Calculated properties

Task: estimate the r²SCAN+rVV10 result for Ag2Au4S3 in Pnn2.
Answer: V/N 22.2 Å^3/atom

Task: estimate the r²SCAN+U+rVV10 result for Ni3O4 in Cmmm, orthorhombic.
Answer: V/N 9.8 Å^3/atom

Q: What does r2SCAN meta-GGA give for TiTaN3 in Pnma, orthorhombic?
A: The V/N is 9.5 Å^3/atom.

Q: What does r2SCAN meta-GGA give for BaSrFe4O8 in P-31m, trigonal?
A: The V/N is 14.7 Å^3/atom.
When it is measured, the volume is 14.83 Å³/atom (diffraction).

Task: estimate the r2SCAN meta-GGA result for Cs2HgO2 in I4/mmm, tetragonal.
Answer: V/N 28.4 Å^3/atom
When it is measured, the volume is 27.46 Å³/atom (diffraction).

Task: estimate the r2SCAN meta-GGA result for SrPu2O6 in P3112, trigonal.
Answer: V/N 13.2 Å^3/atom

Task: estimate the r2SCAN meta-GGA result for MgHfF6 in R-3, rhombohedral.
Answer: V/N 14.9 Å^3/atom

Q: What does r2SCAN meta-GGA give for BaPdPb6 in I4/m, tetragonal?
A: The V/N is 32.2 Å^3/atom.